First-principles data

Within PBE+D3(BJ), black arsenic (ε = +3% along [001], all other strain components zero) (remark: without LO-TO splitting) is found to have a top zone-centre optical mode of 252 cm-1. When unstrained As (orthorhombic black-phosphorus type, Cmce) is measured, the highest zone-centre phonon is 257.9 cm⁻¹ (polarised Raman spectroscopy).
Pb2SnTi3O9 (No. 123) was studied in DFT (PBE), where its calculated smallest direct gap equals 1.379 eV.
Within DFT (PBEsol), Cs3Cu8Se6 (No. 12) (+1% isotropic strain within the (001) plane) is found to have a distance from copper to the furthest atom in its first coordination sphere of 3.021 angstrom and a lattice strain Δd/d0 of the (001) planes of -0.547 %.
SrTiO3 (P63/mmc) was studied in B3LYP, where its calculated Eg equals 3.54 eV. Experiment gives SrTiO3 (cubic perovskite, Pm-3m) a band gap of 3.3 eV (indirect, approximate).